DFT results

* NbMo2O8 (C2/m, #12): r2SCAN+rVV10 calculated energy band gap 0.00 eV
* Mg2Hg2OF6 (Fd-3m), Li on Mg's site: the study of a defect (r2SCAN, against HSE06's band edges, with one trapped carrier's self-interaction removed) ΔE_f of the defect at midgap under optimal growth conditions for its formation 1.66 eV
* Na7Bi3Nb4O21 (R3, #146): HSE06 calculated energy band gap 3.09 eV
* Ba3PtZrSe2S4 (Cc, #9): r2SCAN G 24 GPa, E 61 GPa
* Y2Rh2Si (C2/c, #15), (110) surface: r2SCAN workfunction 2.76 eV
* Ba2SnP2Te (Pnma, #62): HSE06 calculated energy band gap 0.76 eV
* BaFeO4 (Pnma, #62): r2SCAN+U mean atomic volume 15.2 Å3/atom [measured: volume = 15.08 Å³/atom (diffraction)]
* Tl2HfO3 (P21/m): r2SCAN G 14 GPa, E 36 GPa
* FeC3 (Immm): a learned potential, on slabs that it relaxed and DFT didn't average surface energy of the equilibrium crystal shape from slabs relaxed with a machine-learned potential rather than DFT 1.78 J m⁻², fractional contribution of the dominant facet family to the Wulff surface area, using MLFF-relaxed rather than DFT-relaxed slabs 35 %, equilibrium morphology flatness from MLFF-optimised slabs without DFT re-optimisation 2.43, elongation of the Wulff construction from slabs optimized with a machine learning interatomic potential but not with DFT 1.68, Wulff shape sphericity (MLIP-relaxed slabs, no DFT relaxation) 0.74
* Sr4Sm4Ga3AlO16 (P1, #1): r2SCAN electron DOS mass 0.44 mₑ, hole density-of-states effective mass 6.65 mₑ, r²SCAN mean hole effective mass m_h* 4.64 mₑ, minimum energy separation to the next conduction band for states near the CBM 0.58 eV, m*_e along the lightest axis 0.42 mₑ, effective electron mass m_n* in the direction of largest mass 0.49 mₑ
* Hg2GeSiP4 (I-4): r2SCAN+rVV10 mean atomic volume 26.8 Å3/atom
* Ca3Au (Pnma, #62), (010) surface: r2SCAN workfunction 2.74 eV